At the DFT-LDA level, RhCo<sub>3</sub> [P-6m2, hexagonal] shows a net spin moment of 1.3 μ_B/atom.
At the SCAN0 level, Sr3TeS6 [C2/m] (remark: doubtful) shows a computed bandgap energy of 1.7 eV.
At the DFT (PBEsol) level, CaAgAsS<sub>4</sub> [C2, monoclinic] (remark: doubtful: the cells may differ in a second way, such as a distortion that only some of them made, so their differences needn't come from the stated change) shows a computed bandgap energy of 0.6 eV.
According to r2SCAN meta-GGA, Ga4SnSb2Te [Fmm2] (Fmm2 order) has a ΔH<sub>f</sub> of -0.2 eV/atom.
According to HSE06 hybrid DFT, Ir<sub>5</sub>Al<sub>7</sub> [P3m1, trigonal] has a density of electronic states g(E) within roughly 0.4 eV on either side of the Fermi level of 0.400 states/eV per atom.
According to DFT (PBEsol), Pd2AlSn [P21/c] (-0.8% uniaxial strain along [001]) has an average volume per atom of 17 A^3/atom.
At the DFT-LDA level, rock-salt BaS [Fm-3m, cubic] shows an average volume per atom of 31 A^3/atom. When it is measured, the volume is 32.58 Å³/atom (diffraction).
According to r2SCAN meta-GGA, WCu<sub>2</sub>Al<sub>8</sub> [C2/m, monoclinic] has a mean Cu-site bond distance (CN = 11) of 2.696 angstrom.
According to r²SCAN+rVV10, Zr<sub>2</sub>PtS<sub>6</sub> [P-3m1, trigonal] has a lattice parameter along the a axis of 3.625 angstrom, a c of 16.90 angstrom, a density ρ of 4.921 g cm⁻³ and an average nearest-neighbor distance ⟨d<sub>NN</sub>⟩ of 2.506 angstrom.
According to BEEF-vdW, C<sub>3</sub>H<sub>9</sub>Br<sub>2</sub>IO [C2/c, monoclinic] (remark: doubtful: it includes the strain energy of another functional's geometry) has a ΔH<sub>f</sub> of -0.3 eV/atom.
At the MACE-MPA-0 (machine-learned potential) level, In<sub>2</sub>CuMnS<sub>4</sub> [Amm2, orthorhombic] shows a bulk modulus of 51 GPa.
According to PBEsol+SOC, CrZn<sub>12</sub> [Im-3, cubic] (remark: not the ground state) has a net spin moment of 0.2 μ_B/atom.